Calculated properties

Ru<sub>2</sub>GeO (space group R3m) | MACE-MPA-0 (machine-learned potential) | mean atomic volume: 12.1 Å³ per atom
Ba<sub>2</sub>TaSnO<sub>6</sub> (space group P4/mmm) | MACE-MPA-0 (machine-learned potential) | mean atomic volume: 15.0 Å³ per atom
ZrPdSn (space group F-43m) | r2SCAN | mean atomic volume: 21.5 Å³ per atom [experiment: volume 21.05 Å³/atom (diffraction)]
LaLuCu<sub>2</sub>O<sub>2</sub>Se<sub>2</sub> (space group P4mm), -2.4% [100] uniaxial strain | PET-MAD-S 1.6 (machine-learned potential) | mean atomic volume: 16.8 Å³ per atom
ordered AlP<sub>0.375</sub>As<sub>0.5</sub>Sb<sub>0.125</sub> (space group Pm) | PET-OMAD-S (machine-learned potential) | mean atomic volume: 22.6 Å³ per atom
BeZnSe2 (space group P3m1), -1.5% uniaxial strain along [0001] | OFR2 | mean atomic volume: 19.6 Å³ per atom
Au<sub>3</sub>CuAg<sub>2</sub> (space group C2/m), -1.5% [010] uniaxial strain | HSE12s+SOC | mean atomic volume: 16.6 Å³ per atom
ordered Cs<sub>1.5</sub>Rb<sub>0.5</sub>N<sub>3</sub>Cl (space group P4) | PET-OMat-S (machine-learned potential) | mean atomic volume: 26.8 Å³ per atom
RhAu (space group I4<sub>1</sub>/amd) | r2SCAN+D3(BJ) | mean atomic volume: 15.4 Å³ per atom
CoB (cobalt monoboride) (space group Pnma), -1.6% biaxial strain parallel to (001) | MACE-MPA-0 (machine-learned potential) | mean atomic volume: 7.6 Å³ per atom [experiment: unstrained CoB (Pnma): volume 7.86 Å³/atom (diffraction)]
B1 scandium antimonide | LDA | mean atomic volume: 23.6 Å³ per atom [experiment: volume 25.14 Å³/atom (diffraction)]
In2AlGaP2Sb2 (space group Cm) | PET-MAD-S 1.6 (machine-learned potential) | mean atomic volume: 27.1 Å³ per atom
Hf2WN (space group Immm) | r2SCAN+SOC | mean atomic volume: 16.0 Å³ per atom
Ta<sub>2</sub>ZrN<sub>3</sub> (space group Ima2) | PBEsol | mean atomic volume: 11.8 Å³ per atom
Ba<sub>3</sub>Y<sub>2</sub>S<sub>6</sub> (space group I4/mmm) | r2SCAN+D3(BJ) | mean atomic volume: 30.0 Å³ per atom
Ga8P7As (space group P3m1) | PBEsol | mean atomic volume: 20.4 Å³ per atom
CrB-type ZrPd | SOGGA | mean atomic volume: 18.3 Å³ per atom
MgZn4S3Se2 (space group R3m) | PBEsol+D3(BJ) | mean atomic volume: 21.1 Å³ per atom
Ba<sub>2</sub>ZnGe (space group R3m) | BEEF-vdW | mean atomic volume: 39.1 Å³ per atom
Cd2ZnF6 (space group P-3m1) | HSE06 | mean atomic volume: 11.8 Å³ per atom
Ta<sub>5</sub>Ru (space group Cmmm) | r2SCAN | mean atomic volume: 17.1 Å³ per atom
ordered In<sub>0.5</sub>Al<sub>0.5</sub>N (space group Pmn2<sub>1</sub>) | PBEsol | mean atomic volume: 12.7 Å³ per atom
CuAl2-type iron digermanide | r2SCAN | mean atomic volume: 14.4 Å³ per atom
CsMgAgS<sub>2</sub> (space group Cmme) | HSE06 | mean atomic volume: 28.3 Å³ per atom
ordered Hg<sub>0.8</sub>Mg<sub>0.2</sub>Se<sub>0.2</sub>Te<sub>0.8</sub> (space group R3m) | PET-OMAD-S (machine-learned potential) | mean atomic volume: 33.2 Å³ per atom
LiAgIn<sub>2</sub>SeS<sub>3</sub> (space group P1) | MACE-MPA-0+D3(BJ) (machine-learned potential) | mean atomic volume: 24.0 Å³ per atom
ScPd<sub>2</sub>Zn (space group P4/mmm) | rVV10 | mean atomic volume: 16.5 Å³ per atom
ScAl2N3 (space group I-4m2) | PBEsol | mean atomic volume: 11.7 Å³ per atom
PbTe (space group P63/mmc), +2.4% biaxial strain in the (11-20) plane | TM | mean atomic volume: 35.0 Å³ per atom [experiment: unstrained PbTe (Fm-3m): volume 33.36 Å³/atom (120 K, diffraction)]
ordered Mg<sub>0.25</sub>Cd<sub>0.75</sub>Se<sub>0.25</sub>S<sub>0.75</sub> (space group R3m) | LDA | mean atomic volume: 24.1 Å³ per atom
InGa<sub>3</sub>As<sub>3</sub>N (space group Pm), +2.4% [001] uniaxial strain | HSE06 | mean atomic volume: 21.0 Å³ per atom
In<sub>4</sub>BAs<sub>2</sub>PSb<sub>2</sub> (space group Cm), -1.6% biaxial strain parallel to (001) | PBEsol | mean atomic volume: 25.9 Å³ per atom